First-principles data

When the ZrGeSi (010) surface (Cmcm, No. 63) is calculated with RPBE, the DFT-RPBE adsorption energy E_ads of H is 0.30 eV, the DFT-RPBE adsorption energy E_ads of N is 0.03 eV and the difference in energy of adsorption (H minus N) at the GGA-RPBE level is 0.28 eV.
We ran VASP (PBEsol, Makov-Payne) on threefold F beside Mg in HfO2 at Δμ(O) = −3 eV (remark: Fermi level 2 eV below the conduction edge) and found that its formation energy (E_form) is 0.155 eV.
We ran the learned potential PET-MAD (on structures that it relaxed and DFT didn't) on Ag2HfCl6 (P-31m) (ion: Ag, by: vacancy) and found that its Ag vacancy migration barrier from a machine-learned potential is 0.13 eV and its 3D percolation barrier for silver vacancy hopping, computed with a machine-learning force field (MLFF) is 0.37 eV.
When Sn2TeO7 (P-1) is calculated with r2SCAN+rVV10, the V/N is 12 Å³/atom.
We ran r²SCAN on TiZnPr₂O₆ (R3̄, No. 148) and found that its ρ is 6.74 g/cm³ and its formation energy with respect to competing phases is 16 meV atom⁻¹.
We ran r²SCAN on B2 sodium fluoride and found that its magnetic moment per atom is 0.0 μB/atom.
When Ni₂HoSi₂ (I4/mmm, No. 139) is calculated with r²SCAN, the ρ is 7.70 g/cm³, the formation energy with respect to competing phases is -58 meV atom⁻¹ and the total DOS at the Fermi energy is 0.59 per eV per atom.
We ran VASP (PBE, half hole) on the +0.5%-strained HO–Si(O)–O–Si–Br dimer structure and found that its O 1s XPS peak shift is -0.14 eV and its 2p core-level shift (CLS) of the right-hand silicon atom is 1.60 eV.
When TlLuTe2 (P-3m1) is calculated with r2SCAN+rVV10, the V/N is 33 Å³/atom.
We ran r2SCAN+rVV10 on the CaF2-type nickel disilicide (331) surface (nonmagnetic calculation) and found that its WF is 4.8 eV. As measured, NiSi2 (Fm-3m) has a work function of 5.03 eV.
When GaIn₃As₄ strained by −2% is calculated with VASP (mBJ), the radiative recombination coefficient B is 0.467 10⁻¹⁰ cm³/s, the log10 of the direct eeh Auger coefficient is -28.75 cm⁶/s and the energy of the lowest X or L valley above the Γ valley is 0.497 eV.
We ran PET-MAD corrected by r2SCAN, by classical dynamics on bismuth magnesium titanate (Bi₂MgTiO₆) (R3, No. 146) (element: O, temperature: 1200, vacancies: 2) and found that its log₁₀ D*(O) (value or upper bound, 1200 K, 2% O vacancies, MD with a DFT-corrected MLIP) is -5.95 cm²/s, its log O-ion conductivity (or upper bound) at 1200 K with 2% O vacancies is -0.53 log₁₀ of S/cm and its Arrhenius barrier E_act for O diffusion at a vacancy fraction of 2% on O sites, by MD with a DFT-corrected force field is 0.33 eV.
We ran r²SCAN on the (001) surface of NbRuB (Pmma) and found that its E_surf is 3.1 J m⁻².
We ran r²SCAN on CdCa₂As₂ (Cmc2₁, No. 36) and found that its formation energy is -1.1 eV/atom.
We ran VASP (PBEsol with hybrid band edges) on a sample of GaSb with 10^19.65 Zn and 10^17.55 Te dopant atoms per cubic centimeter that was grown at 400 °C (anion share 1, hydrogen pressure 10^−1 bar) before annealing at 400 °C and found that its log₁₀(p/cm⁻³) is 19.65, its log10(compensating charge concentration [cm^-3]) is 16.97, its log₁₀ of the solubility C_sol in cm⁻³ is 20.21 and its supersaturation (μ − μ_sat) is -0.179 eV.
We ran DD-r2SCANH with spin-orbit coupling on SrBr2·2H2O (C2/c) and found that its minimum direct energy gap less the fundamental gap with the dielectric-dependent hybrid DD-r²SCANH is 0.00 eV.
We ran r²SCAN on Lu₂Ba₃O₅Se (P4/mmm, No. 123) and found that its formation energy is -3.2 eV/atom.
We ran r2SCAN+rVV10 on tetragonal TlInSe2 (I4/mcm) and found that its computed electronic band gap is 0.9 eV. Measurements on it find a band gap of 1.18 eV (300 K, optical absorption edge).
We ran r2SCAN+rVV10 on MgKSb (P4/nmm, No. 129) and found that its V/N is 31 Å³/atom. Experiment gives MgKSb (P4/nmm) a volume of 31.65 Å³/atom (diffraction).
We ran r2SCAN+U, scaled to measurement on ZnK₂Ge₂O₆ (C222₁, No. 20) and found that its r²SCAN+U emission energy Eem of Mn²⁺ is 2.27 eV.
When matlockite-type strontium fluoroiodide is calculated with PBEsol ΔSCF, scaled to measurement, the lowest Ce³⁺ 4f–5d absorption energy is 3.75 eV and the photon energy of Ce(III) 5d-4f luminescence is 3.61 eV.
When CeFeCoGe2 (I-4m2) is calculated with r²SCAN, the ρ is 7.70 g/cm³, the formation energy with respect to competing phases is 68 meV atom⁻¹, the cohesive energy is 4.68 eV/atom and the total DOS at the Fermi energy is 0.98 per eV per atom.
We ran VASP (PBE, one k-point) on Se in 3 µm thick Si doped to 1.2 × 10¹⁵ cm⁻³ and found that its common logarithm of the dark current is -16.7 A/cm².
We ran learned potential, on a structure that it relaxed and DFT didn't on the cubic Laves phase Cu₂Mg (111) surface and found that its H adsorption energy from a machine-learned potential (structure relaxed with the same potential) is -0.46 eV, its ΔE_ads of CH₃ (ML potential for both geometry optimisation and energy) is 0.54 eV and its MLP-predicted Ead of H minus that of CH₃ on the MLP-relaxed structure is -0.99 eV.